When Er3Si5 (space group P-62m, no. 189) (face: (0 0 1), rich: Si) is calculated with r²SCAN, the (001) surface energy for the lowest-energy termination under the most Si-rich conditions is 1.49 J/m^2. When MgMoTeO6 (space group P21212) is calculated with HSE, the calculated minimum direct energy gap is 4.28 eV. We ran r²SCAN on Ga8In9Cu18GdO36 (space group P-3m1, no. 164) (remark: the magnetic order is undecided) and found that its maximum atomic magnetic moment μ_max is 6.84 Bohr magnetons, its μ_0M_s is 0.09 T and its min(E_non-FM) − EFM is 0.0 meV per magnetic atom. We ran r²SCAN on ScMnCo (space group Cmcm) and found that its formation energy per atom is -0.2 eV per atom. We ran HSE06 with spin-orbit coupling where it matters, at 300 K on Sr6Si2O9Te (space group Fm-3m, no. 225) and found that its density of states effective mass for electrons mde with the HSE06 hybrid functional is 0.45 m₀. We ran GGA-PBEsol on InHfIr2 (space group Fm-3m, no. 225) and found that its formation energy per atom is -0.6 eV per atom. We ran HSE on LiNb3O8 (space group P-421m) and found that its calculated VBM–CBM gap is 3.6 eV. When LiNb3O8 (P21/c) is measured, the band gap is 3.89 eV (powder, optical absorption edge). We ran HSE on AlIn2P3 (space group Imm2, no. 44) and found that its HSE06 hole complexity factor is 1.6, its mh* in the lightest direction (HSE06) is 0.24 m₀, its HSE06 hole effective mass along the heaviest direction is 1.60 m₀, its smallest HSE06 direct gap between the top two valence bands near the band edge is 0.03 eV, its assured hole complexity factor calculated with the HSE06 hybrid functional is 1.6 and its assured hole density-of-states effective mass (HSE06) is 0.63 m₀. When Sr5NaGeSe5 (space group Cm, no. 8) is calculated with r²SCAN, the volume per atom is 31 A^3/atom. When Au4Ti5 (space group I4/mmm, no. 139) is calculated with r²SCAN, the volume per atom is 17 A^3/atom. We ran r²SCAN on MgCdBe2S4 (space group I-4) and found that its shear modulus G is 36 GPa and its E is 93 GPa. We ran a fit to the RPA's screening (on r2SCAN's bands) on Bi4Sr9O3 (space group I4mm, no. 107) and found that its inverse screening length is 1.15 Å⁻¹.